| Crystal | Space group | System | Theory | Remark | Theoretical direct band gap [eV] | lab value |
|---|---|---|---|---|---|---|
| WTeO6 | R-3 | - | HSEsol | - | 3.693 | - |
| half-Heusler ScAuSn | F-43m | - | DFT-PBE | doubtful: the gap is so narrow that the bands may be crossed or inverted | 1.372 | - |
| TiSi2O6 | C2/c | (001) surface, 5.0 Å film | DFT-PBE | - | 0.570 | - |
| zinc-blende CdS | F-43m | (110) surface, 18.6 Å film | HSE06@PBE | - | 2.250 | bulk CdS (sphalerite, F-43m): band gap 2.42 eV (298 K) |
| monoclinic Ga2O3 | - | - | DFT (LDA) | - | 2.502 | smallest direct gap 4.9 eV (β, ARPES) |
| zinc-blende Si0.5Ge0.5 | F-43m, no. 216 | (110) surface plane, 13.8 Å thick hydrogen-passivated film | DFT-PBE | - | 1.090 | - |
| In2NAs | P3m1, no. 156 | (11-20) surface plane, slab thickness = 7.7 Å | PBE+D4 | - | 0.490 | - |
| SiO2 | C2221 | (110) surface, 4.4 Å film | SCAN | - | 6.338 | bulk SiO2 (P42/mnm): optical gap 8.75 eV (single crystal, 290 K, optical absorption threshold) |
| β-Ge3N4 | P6_3/m, no. 176 | - | PBE0@PBE | - | 3.867 | - |
| CSi2N4 | P2_1/m, no. 11 | (010) surface plane, slab thickness = 6.9 Å | DFT-PBEsol | - | 0.908 | - |
| cubic AlP | - | (110) surface plane, slab thickness = 9.7 Å | DFT-PBE | - | 1.329 | bulk AlP (F-43m): smallest direct gap 3.6 eV (298 K, at zone centre) |
| SiCO4 | C222_1, no. 20 | (110) surface plane, slab thickness = 13.3 Å | DFT-PBEsol | - | 2.899 | - |